| Compound | Symmetry | Case | Method | Remark | Result | measured |
|---|---|---|---|---|---|---|
| Li2HgI4 | P-42m | - | PBE0 | - | calculated band gap 3.24 eV | - |
| C49 TiSi2 | Cmcm | Ge substituting for Si (12-fold site), 5% Ge | GGA-PBEsol | - | lattice constant a 3.523 Å; lattice constant b 13.40 Å; lattice constant c 3.561 Å; mean distance from the doped site to its 12 nearest neighbours 2.772 Å; change in volume per atom 0.634 % | - |
| (010) Pt2GeSi surface | #26 | 6.1 Å film | GGA-PBEsol | - | work function 4.76 eV | - |
| (100) α-cristobalite-like carbon dioxide surface | - | 4.0 Å film | DFT-LDA | doubtful: it includes the strain energy of another functional's geometry | surface energy -0.13 J/m2 | - |
| (110) MnCoB4 surface | #25 | 4.7 Å film | PET-OMat-S (machine-learned potential) | - | surface energy 2.10 J/m2 | - |
| Mg2Sn2SiGeO10 | #8 | - | r²SCAN | - | volume 11.5 Å³/atom | - |
| Li2MgPb | #194 | neutral vacant Mg site (Va_Mg), 24-atom cell | PBE+D3 | doubtful: the moment doesn't fit the electron count, so bands are partly filled on this k-mesh | net spin moment of the cell 0.704 μB; largest spin moment on one atom 0.085 μB | - |
| (11-20) TiW2 surface | #164 | 8.9 Å film | MACE-MPA-0 (machine-learned potential) | - | surface energy 2.77 J/m2 | - |
| HfSeTe | P3m1 | sheet, 3 layers | PBE+D3(BJ) | doubtful | work function 4.74 eV | - |
| Ta3Ga2 | #127 | - | GGA-PBEsol | - | volume 16.4 Å³/atom | - |
| CdI2-type titanium(IV) telluride | - | Bi at the Te position (Bi_Te), under -1.6% of biaxial strain in the (0001) plane, 12.5% Bi | rev-vdW-DF2 | - | density of states within about 0.4 eV of the Fermi level 0.588 states/eV per atom | - |
| (010) Ga3Al2As5 surface | #8 | 4.0 Å film | GGA-PBEsol | - | ionization energy 5.42 eV | - |
| PtSn4 | #68 | - | GGA-PBEsol | - | volume 23.5 Å³/atom | volume 23.39 Å³/atom (diffraction) |
| GeSi2N4 | #6 | - | GGA-PBE | - | static permittivity 8.9 | - |
| (010) Ga3PAs2 surface | #44 | 11.8 Å film | SCAN | - | ionization energy 5.22 eV | - |
| MnPtGa | #194 | neutral Mn on the Ga site (Mn_Ga), 36-atom cell, from the pure elements | PET-OMat-S (machine-learned potential) | - | defect formation energy 1.09 eV | - |